Computed values

When beta-mercury sulfide (F-43m, no. 216) is calculated with DFT-PBEsol, the V/N is 25.5 A^3/atom. Experiment gives HgS (F-43m) a volume of 25.05 Å³/atom (diffraction).

When Sn3Zr2HfN8 (C2/m, no. 12) is calculated with SCAN, the CBM effective mass is 0.17 m_e.

When a neutral Li-on-In antisite in LiInTe2 (P3m1) (36-atom cell) is calculated with r2SCAN0 (remark: doubtful), the total spin magnetic moment of the cell is 2 μB and the largest atomic spin magnetic moment is 0.470 μB.

We ran PBE+D3(BJ) on a neutral missing bromine atom (v_Br) in a sheet of calcium bromide (CaBr2) (36-atom simulation cell, Br-rich chemical potentials) (remark: doubtful: it includes the strain energy of another functional's geometry) and found that its formation enthalpy is 4.43 eV.

When a two-dimensional crystal of molybdenum diselenide (MoSe2) is calculated with rSCAN, the theoretical bandgap energy is 0.00 eV.

We ran DFT-PBEsol on P substituting for Si in PbSiGe2 (Pmm2) (25% P) and found that its electronic DOS in a window of about ±0.4 eV centered on the Fermi energy is 0.189 states/eV per atom.

When ordered Zn0.5Cd0.5S (Cm, no. 8) is calculated with DFT-r2SCAN, the formation energy is -0.88 eV per atom.

When Al2Pd (111) (Fm-3m, no. 225) (6.9 Å thick film) is calculated with EAM (force field), the surface energy σ is 0.89 J/m2.

When the (010) surface of CoPtNiAl3 (Amm2) (6.2 Å film) is calculated with DFT-PBEsol, the surface energy σ is 1.73 J/m2.

When 3C-silver (001) (6.1 Å thick film) is calculated with EAM (force field), the surface energy σ is 0.70 J/m2. In experiments on Ag (Fm-3m), the mean surface energy is 1.14 J/m² (crystal-vapor).

We ran DFT-r2SCAN on Ta9Co2S6 (P-62m) and found that its V/N is 17.8 A^3/atom.

When As substituting for Al in B2 RuAl (Pm-3m) (1 in 16) is calculated with r2SCAN+rVV10, the electronic DOS in a window of about ±0.4 eV centered on the Fermi energy is 0.643 states/eV per atom.

When ZnBa3P2S (110) (P4/mmm, no. 123) (6.6 Å thick film) is calculated with HSE06@PBE, the E_vac − E_CBM is 2.31 eV.

When a neutral Ru vacancy in SrRuO3 (Cmcm) (30-atom cell) is calculated with DFT-PBEsol, the electronic DOS in a window of about ±0.4 eV centered on the Fermi energy is 0.674 states/eV per atom.

When ordered Ge0.5Si0.5O2 (100) (Cmmm, no. 65) (12.3 Å thick film) is calculated with PBE+D3, the surface energy σ is 1.48 J/m2.

We ran PBE+D3(BJ) on iodine at the selenium position (I_Se) in MoTaS2Se2 (P-6m2, no. 187) (substitution level 1/8) (remark: doubtful) and found that its unit-cell parameter c is 12.30 Å.